Simulation summary

## Ga2InSbAs2 (No. 156)
PET-OMat-S (machine-learned potential) results
enthalpy of formation: -0.2 eV per atom

## SnGeN2 (No. 46), +1% biaxial strain parallel to (001), zero out-of-plane strain
PBE+D3 results
harmonic average of the effective mass of holes over crystal directions: 0.648 mₑ

## wurtzite GaN (No. 186), (0001) biaxial strain, ε = -1.5%
DFT-PBEsol results
cell volume per atom: 11 A^3/atom
measured: unstrained GaN (P63mc): volume 11.52 Å³/atom (diffraction)

## lead selenide (PbSe), two-dimensional (2D) nanosheet
rev-vdW-DF2 results
ionization potential (IP): 4.5 eV

## magnesium cadmium zinc selenide (Mg2Cd4ZnSe7) (No. 160)
PET-MAD-S 1.6 (machine-learned potential) results
cell volume per atom: 27 A^3/atom

## MoAg intermetallic (No. 65), uniaxially strained by +1.2% along [100]
MACE-MPA-0 (machine-learned potential) results
remark: without LO-TO splitting
highest phonon wavenumber at q = 0 (without LO–TO splitting): 174 1/cm

## NbP (I41md), -1% biaxial strain in the (001) plane
PET-OMat-S (machine-learned potential) results
remark: without LO-TO splitting
highest phonon wavenumber at q = 0 (without LO–TO splitting): 375 1/cm
measured: unstrained NbP (non-centrosymmetric body-centred tetragonal (NbAs type), I41md): highest zone-centre phonon 389.2 cm⁻¹ (single crystal, 300 K, polarized micro-Raman)

## CuAu-ordered AlGaN2 (No. 115), uniaxially strained by -2% along [001]
DFT-PBEsol results
remark: without LO-TO splitting
highest phonon wavenumber at q = 0 (without LO–TO splitting): 686 1/cm